Computed values

Crystal & Symmetry & Case & Method & Remark & Calculated band gap [eV] & experimental value \\
\hline
tetragonal BiFeO₃ & - & - & r²SCAN+U+rVV10 & - & 2.1 & - \\
K8FeSb7S16 & C2 & - & HSE06 & - & 1.9 & - \\
ordered Mg₀.₅Hg₀.₅Te & No. 166 & - & HSE06 & - & 1.2 & - \\
ordered K₀.₂₅Na₁.₇₅BaMgP₂O₈ & No. 1 & - & HSE06 & - & 6.9 & - \\
RhAuPb₂ & No. 164 & - & r²SCAN & - & 0.0 & - \\
Na₂Sn₃ON₂ & No. 8 & - & HSE06 & - & 1.6 & - \\
LiMg2InTe4 & Pmn21 & - & HSE06 & - & 2.6 & - \\
(As₂H₄)(H₂S)₆(As₄S₄)₄ & No. 2 & - & DD-RSH-CAM with r²SCAN's spin-orbit coupling & - & 3.5 & - \\
Nb₆AlBi & No. 139 & - & r²SCAN & - & 0.0 & - \\
Na₈Al₆HSi₆O₂₆Br & No. 1 & - & HSE06 & - & 4.8 & - \\
Ga4As3P & P-43m & - & r²SCAN+rVV10 & - & 1.3 & Ga4As3P (alloy, F-43m): band gap 1.72 eV (film, photoluminescence) \\
AcBiO₂Te & No. 107 & - & r²SCAN+rVV10 & - & 1.0 & - \\
Sr2NdCu2O7 & I4/mmm & - & r²SCAN & 4f levels left out & 0.0 & - \\
GaOF & No. 122 & no spin & r²SCAN+rVV10 & - & 3.9 & - \\
Zr₁₉Te₂₀ & No. 160 & - & PBEsol & - & 0.0 & - \\
Cu2ReO5 & C2/m & - & HSE06 & - & 1.4 & - \\
GaAl2Sb3 & Pmn21 & - & DD-r²SCANH with spin-orbit coupling & - & 1.4 & - \\
NaLiBi2Te2Se2 & R-3m & - & HSE06 with spin-orbit coupling & - & 0.8 & - \\
MgNi₂O₃ & No. 71 & - & HSE06 & - & 4.9 & - \\
Sc₂Te₃ & No. 148 & - & r²SCAN+rVV10 & - & 0.5 & - \\
Y7Ni8TiOF39 & P2 & - & r²SCAN+U & - & 3.4 & - \\
Ag8MnGa6GeO8S8 & P1 & - & r²SCANh & - & 1.8 & - \\
tetragonal BaCN₂ & - & - & HSE06 & - & 3.9 & - \\
IrSbP & No. 14 & - & HSE06 & - & 1.5 & - \\